Simulation summary

| compound | space group | case | functional | remark | result | observed |
|---|---|---|---|---|---|---|
| ferberite (FeWO4) | - | +2.25% biaxial strain in the (001) plane, other dimensions held | MVS | - | density of states within about 0.4 eV of the Fermi energy 0.456 states/eV per atom; spin polarization P close to the Fermi level -99.42 %; maximum spin magnetic moment on a single atom 3.764 μ_B | FeWO4 (P2/c): ordered moment = 4.75 μB (for Fe, at 30 K, by neutron diffraction, on a powder) |
| Sr3MgFe2O9 | P3m1 | - | AM05 | - | calculated direct band gap 0.568 eV | - |
| orthorhombic TaWIr3Co3 intermetallic | Amm2 | at 5 GPa | r2SCAN | - | net spin moment 0.34 μB/atom | - |
| monoclinic Co3Cu2Al intermetallic | C2/m | - | PBEsol | - | net spin moment 0.65 μB/atom | - |
| trigonal Cd3Zn3Se5Te | P3m1 | -0.8% biaxial strain in the (0001) plane | HSE06 | - | electron effective mass m* 0.12 m_e | - |
| orthorhombic Gd3Cd7 intermetallic | Cmmm | - | HSEsol | - | calculated VBM–CBM gap 0.00 eV | - |
| orthorhombic PdSn4 intermetallic | Ccce | +2% biaxial strain in the (001) plane | OFR2 | doubtful | density of states within about 0.2 eV of the Fermi energy 0.368 states/eV per atom | - |
| rhombohedral ordered InP0.2Sb0.8 | R3m | - | PBEsol | - | density of states within about 0.2 eV of the Fermi energy 0.047 states/eV per atom | - |
| rhombohedral Fr4MgP2 (francium magnesium phosphide) | R-3m | - | PET-MAD-S 1.6 (machine-learned potential) | - | bulk modulus B0 15 GPa | - |
| tetragonal BaCeMn2O6 (barium cerium manganese oxide) | P4/mmm | - | HSE06 | - | calculated VBM–CBM gap 0.00 eV | - |
| B2 NiMn | Pm-3m | +1% uniaxial strain along [001] | PBEsol+DMFT | - | largest lasting magnetic moment of any d shell in the paramagnetic regime 3.531 μ_B; largest instantaneous d-shell magnetic moment 3.683 μ_B | - |
| trigonal ordered SnS0.2SeTe0.8 | P3m1 | +2% biaxial strain in the (0001) plane | MN15-L | - | density of states within about 0.4 eV of the Fermi energy 0.176 states/eV per atom | - |
| tetragonal scheelite BiVO4 | - | -2% uniaxial strain along [001] | HSE06 | - | lattice parameter along the a axis 5.141 Å; lattice parameter c 11.40 Å; D_calc 7.141 g/cm³; avg. NN distance rNN 1.832 Å; shortest O nearest-neighbour distance 1.710 Å; maximum first-shell O–neighbour separation r_max 1.710 Å | unstrained BiVO4 (pucherite, Pbcn): density = 6.57 g/cm³ (calculated from X-ray cell); unstrained BiVO4 (tetragonal scheelite type, I41/a): a = 5.147, c = 11.722 Å |
| hexagonal Y3Au2Ag3 intermetallic | P-62m | +2% uniaxial strain along [11-20] | SevenNet-l3i5 (machine-learned potential) | - | elastic strain energy 1.697 meV atom⁻¹; uniaxial stress (tension positive) 1.158 GPa | - |
| rhombohedral ZnGa2GeO6 | R3 | - | PBEsol | - | wavenumber of the lowest-lying optical phonon at the Brillouin zone centre (negative if imaginary) 123.0 cm^-1; ⟨ε∞⟩ 4.431; orientationally averaged refractive index in the long-wavelength limit 2.105; birefringence (ne − no) -0.029 | - |
| hexagonal Ti6Ga2P (titanium gallium phosphide) | P-62m | - | PET-OMat-S (machine-learned potential) | - | single-crystal elastic constant C44 85.56 GPa; Hill-averaged Poisson ratio 0.275; longitudinal sound velocity vl (polycrystalline) 6.446 km/s; shear sound speed (polycrystalline) 3.589 km/s; Debye temperature derived from elastic moduli 471.6 K | - |